DFT results

Q: What does PET-OMat-S (machine-learned potential) give for AuCdCuZn in F-43m?
A: The arithmetic mean of the Voigt and Reuss shear moduli is 19.17 GPa, the Young's modulus E in the Hill approximation is 54.14 GPa, the C11 is 106.1 GPa, the C12 is 100.9 GPa, the C44 is 52.20 GPa and the polycrystalline Poisson's ratio ν (Hill average) is 0.412.

Q: What does PET-MAD-S 1.6+D3(BJ) (machine-learned potential) give for SbNbO4 in Cmc21?
A: The volume is 13.7 A^3/atom.
As measured, SbNbO4 (Pna21) has a volume of 13.47 Å³/atom (diffraction).

Task: estimate the PBEsol result for HfRu2Sb in P4/mmm.
Answer: (ρλ)_avg over directions 19.86 10⁻¹⁶ Ω m², ρλ perpendicular to the c-axis 34.58 10⁻¹⁶ Ω m², ρλ product along [001] 10.73 10⁻¹⁶ Ω m², polycrystalline Poisson's ratio ν (Hill average) 0.321, polycrystalline longitudinal elastic wave velocity vl 5.075 km/s and polycrystalline transverse sound velocity 2.606 km/s

Q: What does DD-PBE0 give for Mg3ZnO4 in P-43m?
A: The calculated smallest valence-to-conduction band gap at the same k-point is 5.600 eV.

Task: estimate the PBEsol result for LaTeF in P63/mmc.
Answer: lowest zone-center optical phonon frequency (negative if imaginary) 77.01 1/cm

Q: What does HISS+SOC give for L12 ZrAl3 in Pm-3m?
A: The lowest zone-center optical phonon frequency (negative if imaginary) is 227.6 1/cm.

Task: estimate the r2SCAN result for PdPb2 in I4/mcm.
Answer: formation energy -0.23 eV/atom

Task: estimate the r2SCAN-L result for InGaB2As3Sb in Cm (remark: doubtful: it includes the strain energy of another functional's geometry).
Answer: formation energy 0.06 eV/atom

Task: estimate the PET-OMat-S+D3(BJ) (machine-learned potential) result for ordered CdS0.5Se0.25Te0.25 in P3m1 (remark: without LO-TO splitting).
Answer: highest phonon wavenumber at q = 0 (without LO–TO splitting) 285 1/cm

Q: What does PBEsol give for Pb4Cd2S3Se3 in C2/m (+2.25% uniaxial strain along [010], other dimensions held)?
A: The calculated smallest valence-to-conduction band gap at the same k-point is 0.417 eV.

Task: estimate the vdW-DF3-opt1 result for ordered Cd0.25Zn0.75S0.5Te0.5 in R3m.
Answer: volume 25.0 A^3/atom

Q: What does LDA give for RbAgZrF6 in P312 (remark: doubtful: it relaxed to a cell whose proportions differ from the given one's by over 8%)?
A: The volume is 17.1 A^3/atom.

Q: What does HSE06 give for ordered PbS0.4Se0.4Te0.2 in R3m (+2% uniaxial strain along [0001])?
A: The calculated smallest valence-to-conduction band gap at the same k-point is 0.973 eV, the E_strained − E_unstrained is 1.554 meV/atom and the uniaxial normal stress (compression negative) is 0.766 GPa.

Task: estimate the MACE-MPA-0 (machine-learned potential) result for Ca8CoPt in Fm-3m.
Answer: bulk elastic modulus 25 GPa

Q: What does PBEsol give for SrRu2O6 in P-31m?
A: The calculated E_gap is 0.00 eV.
Measurements on SrRu2O6 (P-31m) find a band gap of 0.4 eV (single crystal, 10 K, Ru L3 RIXS).

Q: What does MACE-MPA-0 (machine-learned potential) give for CdPbSb2 in I-42d?
A: The formation energy is 0.08 eV/atom.